The (221) surface of orthorhombic tantalum niobium boride (Ta2NbB2) (Cmmm) was studied in r2SCAN meta-GGA, where its surface energy per unit area equals 3.2 J/m².
Within HSE06 hybrid DFT, orthorhombic calcium tantalum niobium oxide (Ca3Ta2Nb4O12) (Pmm2) is found to have a calculated minimum direct band gap of 2.40 eV.
Within r2SCAN+rVV10, the trigonal Se9S(01-11) surface (P3_121) (remark: may be polar) is found to have a surface energy per unit area of 0.2 J/m².
GaAlSb2 (R3m) was studied in strained cells' levels (r2SCAN, without spin-orbit coupling), where its electron deformation potential equals 5.2 eV.
spinel ZnFe2O4 (Fd-3m) was studied in r2SCAN+U, where its D_calc equals 5.31 g/cc and its energy above the convex hull of competing phases equals 0 meV per atom. In the lab, it shows a density of 5.35 g/cm³ (spinel).
The (104) surface of orthorhombic scandium molybdenum technetium carbide (Sc5MoTcC7) (Amm2) was studied in DFT (PBEsol), where its surface energy per unit area equals 1.6 J/m².
The (110) surface of cubic calcium copper oxide (CaCu6O8) (Fm-3m) was studied in r2SCAN meta-GGA, where its surface energy per unit area equals 0.9 J/m².
rock-salt AgF (Fm-3m) was studied in HSE06 hybrid DFT, where its p-type Fermi surface complexity factor calculated with the HSE06 hybrid functional equals 34.2, its HSE06 hole effective mass along the lightest direction equals 1.55 m_e, its largest eigenvalue of the HSE06 hole effective mass tensor equals 1.55 m_e, its minimum same-k energy spacing between the topmost valence band and the next near the valence band maximum in HSE06 equals 0.01 eV, its assured p-type complexity factor at the HSE06 level equals 17.1 and its assured m*_DOS,h (HSE06) equals 10.15 m_e.
Within DFT (PBEsol), monoclinic magnesium tantalum nitride (Mg5TaN4) (P2/c) is found to have a magnetic moment per atom of 0.0 μB/atom.
Sr2AgCu2V3O12 (I41/a) (temperature: 300) was studied in Boltzmann equation in r2SCAN (remark: without scattering by spins), where its κl,avg (300 K, phonon BTE, r2SCAN) equals 1.16 W/m-K, its minimum over directions of the lattice thermal conductivity κl at room temperature from r2SCAN Boltzmann transport equals 1.00 W/m-K and its ratio of maximum to minimum directional lattice thermal conductivity at room temperature from the Boltzmann transport equation with the r2SCAN functional equals 1.24.
Within HSE06 hybrid DFT, orthorhombic molybdenum iodide (MoI3) (Pmmn) is found to have a calculated minimum direct band gap of 2.65 eV and a calculated Eg^SOC of 2.46 eV.
Within r2SCAN meta-GGA, the (110) surface of tetragonal tantalum boride (TaB) (I4_1/amd) is found to have a workfunction of 4.3 eV. In experiments on TaB (Cmcm), the work function is 2.9 eV.
Within r2SCANh, cubic Mo4SiO8 (F-43m) is found to have a calculated band gap Eg of 1.8 eV.
monoclinic TlNbO2F2 (Pc) was studied in r2SCAN+rVV10, where its calculated band gap Eg equals 3.3 eV.
Within r2SCAN+rVV10, the ternary skutterudite Ge3Ir2Se3(10-14) surface is found to have a surface energy per unit area of 1.4 J/m².
monoclinic As2Te2Se (P2_1/c) was studied in r2SCAN+rVV10, where its D_calc equals 5.46 g/cc, its energy above the convex hull of competing phases equals 43 meV per atom and its crystal binding energy relative to isolated atoms equals 2.77 eV/atom.
orthorhombic sodium copper oxide (NaCuO2) (Cmcm) (temperature: 300) was studied in r2SCAN+U, where its lattice thermal conductivity along the most conductive direction at room temperature (BTE, r2SCAN+U) equals 16.44 W/m-K, its average lattice thermal conductivity of the isotopically pure crystal at room temperature (BTE, r2SCAN+U) equals 8.42 W/m-K, its r2SCAN+U BTE 4ph share of heat-carrying phonon scattering at room temperature equals 15.8 %, its mean free path at which the normalized cumulative κph reaches 0.5 at room temperature in r²SCAN+U BTE calculations equals 9.1 nm, its r2SCAN+U phonon thermal conductivity in the a direction at room temperature from Boltzmann transport theory equals 3.96 W/m-K and its lattice thermal conductivity along the b axis at room temperature (BTE, r2SCAN+U) equals 4.65 W/m-K.
PrB2C2 (P4/mbm) was studied in r2SCAN meta-GGA, where its volume per atom equals 11 A^3/atom. Measurements on it find a volume of 11.07 Å³/atom (diffraction).
tetragonal titanium copper silicide (TiCu3Si2) (P4/nmm) (spin-orbit: if heavy) was studied in r2SCAN meta-GGA, where its ρ(300 K) for 8 nm × 8 nm wire (r2SCAN, SOC-corrected where applicable) equals 27.4 μΩ-cm.
The (110) surface of orthorhombic actinium magnesium antimonide (AcMgSb2) (Pbcm) was studied in r2SCAN+rVV10, where its workfunction equals 4.0 eV.
the monoclinic Na2WOF6(110) surface (Cm) was studied in r2SCAN+U+rVV10, where its surface energy per unit area equals 0.3 J/m².
Within r2SCAN+DMFT at 600 K, paramagnetic, with an assumed rate for phonons, hexagonal cobalt tungsten nitride (CoWN2) (P6_3/mmc) (double counting: following, bands: r2scan, kelvin: 600) is found to have a ρ_DMFT(600 K) of 215 μΩ-cm.
orthorhombic tantalum molybdenum oxide (Ta2MoO8) (Cmm2) was studied in HSE06, on the structure from r2SCAN+rVV10, of the electrons alone, at long wavelengths, where its HSE06 birefringence equals 0.159 and its index of refraction calculated with HSE06 equals 2.352.
orthorhombic ordered Mg0.75Zn0.25Sb2 (C222) was studied in HSE06 hybrid DFT, where its calculated band gap Eg equals 1.2 eV.